Calculated properties

PBE0@PBE run on Pt3S2Te2Se2, two-dimensional structure, +1% biaxial strain in its plane finished: CBM depth below vacuum = 3.96 eV
HSE06 run on orthorhombic SnGaZnAs3 (Imm2, #44) finished: calculated E_gap = 0.50 eV
PBEsol run on Co21NiPt2 (Immm) finished: density of electronic states g(E) within roughly 0.4 eV on either side of the Fermi level = 1.137 states/eV per atom, spin polarization P close to the Fermi level = -61.14 %, largest local magnetic moment (spin contribution) = 1.744 Bohr magnetons
PET-OMat-S (machine-learned potential) run on tetragonal MnTaTi2 (I4/mmm, #139) finished: formation enthalpy = -0.13 eV/atom
LDA run on monoclinic ReWS2Te2 (Cm, #8) finished: calculated E_gap = 0.00 eV
LDA run on trigonal TiZrSe2Te2 (P3m1, #156) (remark: doubtful: it includes the strain energy of another functional's geometry) finished: formation enthalpy = -1.00 eV/atom
PET-OMat-S (machine-learned potential) run on tetragonal GaInNi6N (I-4m2, #119) finished: mean atomic volume = 11.5 Å^3/atom
r2SCAN run on orthorhombic ZnAgSc2 (Cmcm, #63) finished: mean atomic volume = 19.3 Å^3/atom
r2SCAN run on tetragonal AgCs2GeBr5Cl (I4mm, #107) finished: bulk elastic modulus = 29 GPa
rMGGAC run on rhombohedral aluminum carbide, +3.6% shear strain between [1-100] and [11-20] finished: calculated E_gap = 1.63 eV; vs measured: unstrained Al4C3 (R-3m): band gap 3.0 eV (approximate value)
r2SCAN run on rhombohedral Mg2Cd5Te7 (R3m, #160), -1.6% uniaxial strain along [0001] finished: mean atomic volume = 34.6 Å^3/atom
HSE06 run on Cu2SO3 (P21/c), +1.6% biaxial strain in the (010) plane, other dimensions held finished: calculated minimum vertical band gap = 3.465 eV, median optical transition energy = 8.458 eV
LAK run on tetragonal CdGaFe6 (P4/mmm, #123) finished: density of electronic states g(E) within roughly 0.2 eV on either side of the Fermi level = 0.721 states/eV per atom, spin polarization P close to the Fermi level = -55.51 %, largest local magnetic moment (spin contribution) = 2.877 Bohr magnetons
HSE06+D3 run on tetragonal Ag4SeF2 (I4/mmm, #139) finished: mean atomic volume = 21.3 Å^3/atom
rVV10 run on monoclinic C5H5Br5 (P21/c, #14), at 2 GPa finished: mean atomic volume = 14.6 Å^3/atom; vs measured: C5H5Br5 (P21/c) at ambient pressure: volume 16.50 Å³/atom (150 K, diffraction)
PBEsol run on trigonal Mg2PbSnSe2Te2 (P3m1, #156), -1% biaxial strain in the (0001) plane finished: mean atomic volume = 30.4 Å^3/atom
r2SCAN run on BaSrIr2Rh4In8 (P2/m) finished: mean atomic volume = 22.1 Å^3/atom
PET-OMat-S (machine-learned potential) run on orthorhombic NbTi2VO8 (Cmm2, #35) (remark: without LO-TO splitting) finished: maximum zone-center phonon frequency (no LO-TO splitting) = 773 cm^-1
EAM (force field) run on rhombohedral Cu5AgCo (R3m, #160) finished: Voigt–Reuss–Hill shear modulus = 30.01 GPa, VRH Young's modulus = 83.19 GPa, stiffness matrix element C11 = 169.2 GPa, stiffness matrix element C12 = 96.39 GPa, stiffness matrix element C13 = 85.44 GPa, stiffness matrix element C33 = 228.8 GPa
PBEsol run on Ba2IrO4 (I4/mmm), +2% biaxial strain in the (001) plane finished: density of electronic states g(E) within roughly 0.2 eV on either side of the Fermi level = 0.579 states/eV per atom, E_strain = 10.26 meV per atom, mean in-plane stress σ∥ (positive = tensile) = 5.298 GPa
HISS run on C2Cl4N3P (Cmcm), -0.75% biaxial strain in the (010) plane finished: calculated minimum vertical band gap = 5.485 eV
r2SCAN+rVV10 run on triclinic C14H12N2O4 (P-1, #2), +0.8% biaxial strain in the (001) plane (remark: doubtful: the cell may not be fully relaxed) finished: average electron effective mass = 2.84 m₀
PET-OMat-S (machine-learned potential) run on tetragonal CuAuPt4Co2 (P4mm, #99) (remark: without LO-TO splitting) finished: maximum zone-center phonon frequency (no LO-TO splitting) = 236 cm^-1
TASK run on trigonal ZnCdPb2O2S2 (P3m1, #156) (remark: doubtful) finished: average electron effective mass = 0.41 m₀
vdW-DF2 run on HfZrMo4O16 (C2), +1% biaxial strain in the (001) plane (remark: doubtful) finished: directionally averaged hole effective mass (harmonic mean) = 2.148 m₀
SCAN+rVV10 run on Ti2SiGeO8 (I-4m2) finished: average electron effective mass = 3.39 m₀
HSE06+D3(BJ) run on TiPt2S5Se (P3m1), -1% biaxial strain in the (0001) plane finished: calculated E_gap = 0.46 eV
LDA run on TaNbWS6 (Cm) finished: mean atomic volume = 18.0 Å^3/atom
HSE06+D3(BJ) run on C2MgN2Se2 (P21/c) finished: average electron effective mass = 1.25 m₀
PET-MAD-S 1.6 (machine-learned potential) run on SC16 gallium arsenide, -1.5% uniaxial strain along [111] finished: mean atomic volume = 20.9 Å^3/atom; vs measured: unstrained GaAs (F-43m): volume 22.59 Å³/atom (diffraction)
PBEsol run on RuIn3 (P42/mnm) finished: mean atomic volume = 22.1 Å^3/atom
r2SCAN run on rhombohedral cupric oxide (CuO) (R3m, #160) finished: ρ_calc = 5.921 g/cm3, mean distance to the closest neighbouring atom = 1.916 angstrom, length of lattice vector a = 3.119 angstrom, ⟨d⟩ from the Cu site to its 4 NNs = 1.937 angstrom; vs measured: CuO (C2/c): density 6.43 g/cm³ (specific gravity)